Calculated properties

formula  space group  method  formation energy [eV per atom]  experimental value
Bi3SbS3Te3  Pm  PET-OMat-S+D3(BJ) (machine-learned potential)  -0.32  -
Cu2ZnSnS4  P-42m  MACE-MPA-0 (machine-learned potential)  -0.46  Cu2ZnSnS4 (I-4): formation enthalpy -468 kJ/mol (at 298 K, by reaction calorimetry from simple sulphides)
K2MnCl5Br  I4mm  r2SCAN+rVV10  -1.75  -
Cd5HgZn2Se8  P3m1  r2SCAN meta-GGA  -0.70  -